Calculated properties

At the rev-vdW-DF2 level, trigonal VWSTe3 (P3m1) (no spin) shows a near-Fermi-level density of states (DOS, window half-width ≈ 0.4 eV) of 0.539 states/eV per atom and an energy relative to the solution obtained from ferromagnetic initial spins of 40.60 meV per V atom.

According to LAK, cubic AlIrZrBe (P-43m) has a near-Fermi-level density of states (DOS, window half-width ≈ 0.4 eV) of 0.418 states/eV per atom and a ΔE vs. F-43m order of 122.4 meV atom⁻¹.

At the SCAN level, tetragonal Pd12Hf2TiSc (I4/mmm) (-1.5% uniaxial strain along [100]) shows a near-Fermi-level density of states (DOS, window half-width ≈ 0.4 eV) of 0.171 states/eV per atom.

According to DFT (r2SCAN), monoclinic RhMn2Se4 (C2/m) (spins up-up-down) has a near-Fermi-level density of states (DOS, window half-width ≈ 0.4 eV) of 0.417 states/eV per atom, an electron spin polarization in an energy window around EF of 21.34 % and a largest on-site spin moment of 4.077 μ_B.

According to hybrid DFT (HSE06), monoclinic Sn2InAu8 (C2/m) (-2.25% biaxial strain in the (001) plane, other dimensions held) has a near-Fermi-level density of states (DOS, window half-width ≈ 0.4 eV) of 0.254 states/eV per atom.

According to DFT (LDA), tetragonal RhNiMnTa (I-4m2) (on the lattice of TaMnIrRh) has a near-Fermi-level density of states (DOS, window half-width ≈ 0.4 eV) of 0.936 states/eV per atom and a largest on-site spin moment of 2.613 μ_B.

At the DFT-PBEsol level, orthorhombic Ti4Zr3HfGe4 (Amm2) (-1.2% biaxial strain in the (010) plane) shows a near-Fermi-level density of states (DOS, window half-width ≈ 0.4 eV) of 0.893 states/eV per atom, an E_strain of 5.408 meV atom⁻¹ and a mean biaxial stress (tension positive) of -3.799 GPa.

According to MS-B86bl, HfTi3Sn2 (P-3m1) (remark: doubtful: the average over energy may be far from the value at the Fermi level itself, and can even change the other way) has a near-Fermi-level density of states (DOS, window half-width ≈ 0.4 eV) of 0.830 states/eV per atom.

According to r2SCAN+D3(BJ), Te3P4 (R-3m) (remark: doubtful) has a near-Fermi-level density of states (DOS, window half-width ≈ 0.4 eV) of 0.221 states/eV per atom.

According to HISS, monoclinic Sc3Ca2Se6 (C2/m) (on the lattice of Ca2Sc3S6) has a near-Fermi-level density of states (DOS, window half-width ≈ 0.4 eV) of 0.210 states/eV per atom.

According to rVV10, cubic Pd12Mo (Im-3) has a near-Fermi-level density of states (DOS, window half-width ≈ 0.4 eV) of 1.162 states/eV per atom.

At the TM level, HfTiVTa2C5 (Pm) (+2.4% biaxial strain in the (001) plane, other dimensions held) shows a near-Fermi-level density of states (DOS, window half-width ≈ 0.4 eV) of 0.338 states/eV per atom.

At the DFT (LDA) level, tetragonal Ga3Np (P4/mmm) (remark: not the ground state) shows a near-Fermi-level density of states (DOS, window half-width ≈ 0.4 eV) of 1.822 states/eV per atom and a largest on-site spin moment of 3.284 μ_B. When Ga3Np (Pm-3m) is measured, the ordered moment is 1.56 μB (polycrystal, for Np, 237Np Mössbauer hyperfine field).

According to r2SCAN+rVV10, monoclinic IrCaSr2S6 (P21/c) has a near-Fermi-level density of states (DOS, window half-width ≈ 0.4 eV) of 0.614 states/eV per atom.

According to BEEF-vdW, BaFeCoP2 (I-4m2) has a near-Fermi-level density of states (DOS, window half-width ≈ 0.4 eV) of 0.559 states/eV per atom.

At the DFT-PBEsol level, tetragonal Nb2FeLaO7Br (P4/mmm) shows a near-Fermi-level density of states (DOS, window half-width ≈ 0.4 eV) of 0.251 states/eV per atom, an electron spin polarization in an energy window around EF of -74.13 % and a largest on-site spin moment of 3.565 μ_B.

According to DFT (r2SCAN), BaPtBiO6 (P312) (remark: doubtful: the average over energy may be far from the value at the Fermi level itself, and can even change the other way) has a near-Fermi-level density of states (DOS, window half-width ≈ 0.4 eV) of 0.623 states/eV per atom.

According to DFT-PBEsol, rhombohedral Al7Mo6 (R-3m) (+2% uniaxial strain along [0001], other dimensions held) has a near-Fermi-level density of states (DOS, window half-width ≈ 0.4 eV) of 0.587 states/eV per atom, an E_strain of 6.436 meV atom⁻¹ and a longitudinal stress in uniaxial tension (+) or compression (−) of 6.903 GPa.

According to DFT (r2SCAN), monoclinic Rh8W3Mo (Pm) has a near-Fermi-level density of states (DOS, window half-width ≈ 0.4 eV) of 0.712 states/eV per atom and a ΔE vs. Cm order of -0.096 meV atom⁻¹.

At the DFT (r2SCAN) level, triclinic PdNiPt2Zr4 (P1) shows a near-Fermi-level density of states (DOS, window half-width ≈ 0.4 eV) of 0.745 states/eV per atom.

According to PBEsol+SOC, tetragonal Ga2Pd2U (I4/mmm) has a near-Fermi-level density of states (DOS, window half-width ≈ 0.4 eV) of 1.532 states/eV per atom, a largest on-site spin moment of 2.010 μ_B and a largest magnitude of the atomic orbital moment μL of 2.877 μ_B.

According to rev-vdW-DF2, trigonal Pt2Sn2VTe10 (P-3m1) has a near-Fermi-level density of states (DOS, window half-width ≈ 0.4 eV) of 0.596 states/eV per atom, an electron spin polarization in an energy window around EF of 26.19 % and a largest on-site spin moment of 1.740 μ_B.

According to DFT (r2SCAN), V3SnO8 (P2) (+2.25% biaxial strain in the (100) plane, other dimensions held) has a near-Fermi-level density of states (DOS, window half-width ≈ 0.4 eV) of 0.278 states/eV per atom, an electron spin polarization in an energy window around EF of 99.75 %, a largest on-site spin moment of 1.237 μ_B, an E_strain of 14.95 meV atom⁻¹ and a mean biaxial stress (tension positive) of 10.39 GPa.

According to TASK, orthorhombic IrTiSi (Pnma) has a near-Fermi-level density of states (DOS, window half-width ≈ 0.4 eV) of 0.580 states/eV per atom.